Simulation summary

[DFT-r2SCAN] MnSn2 (manganese distannide) (space group I4/mcm, tetragonal): density of states within about 0.4 eV of the Fermi energy = 0.587 states/eV per atom, spin polarization near the Fermi level = -36.07 %, largest single-site spin moment (m_max) = 3.771 Bohr magnetons [observed: ordered moment = 2.33 μB (for Mn, neutron diffraction)]
[DFT-r2SCAN] Zr2InN (space group P63/mmc), Cl substituting for N, 1 in 8: density of states within about 0.4 eV of the Fermi energy = 0.417 states/eV per atom
[r2SCAN+D3(BJ)-ATM] ZrTa2AlC2 (space group P63/mmc, hexagonal), H_i (q = 0) center, periodic cell with 48 atoms (remark: doubtful: the average over energy may be far from the value at the Fermi level itself, and can even change the other way): density of states within about 0.4 eV of the Fermi energy = 0.259 states/eV per atom
[r2SCAN+SOC] Ti4CoPt3Si4 (space group Pm, monoclinic), V_Ti (q = 0) center (next to 1 Co, 5 Pt, 5 Si and 4 Ti), periodic cell with 24 atoms: density of states within about 0.4 eV of the Fermi energy = 0.627 states/eV per atom
[BEEF-vdW] In3S4 (space group P-1), Se substituting for S (5-fold site), 1 in 20 (remark: doubtful: the cells may differ in a second way, such as a distortion that only some of them made, so their differences needn't come from the stated change): density of states within about 0.4 eV of the Fermi energy = 0.203 states/eV per atom
[DFT-PBEsol] CaLa4Se5 (space group I4/m, tetragonal): density of states within about 0.4 eV of the Fermi energy = 0.511 states/eV per atom
[r2SCAN+SOC] Hf5TaC4N2 (space group P-3m1, trigonal), V_Hf (q = 0) center (site 3 of 3), periodic cell with 36 atoms: density of states within about 0.4 eV of the Fermi energy = 0.186 states/eV per atom
[DFT-PBEsol] Pt7Ni5 (space group P2/m, monoclinic), V_Pt (q = 0) center (next to 7 Ni and 5 Pt), periodic cell with 24 atoms (remark: doubtful: it relaxed to a cell whose proportions differ from the given one's by over 8%): density of states within about 0.4 eV of the Fermi energy = 1.500 states/eV per atom, spin polarization near the Fermi level = -35.47 %, net spin magnetic moment per cell = 10.09 Bohr magnetons, largest single-site spin moment (m_max) = 0.754 Bohr magnetons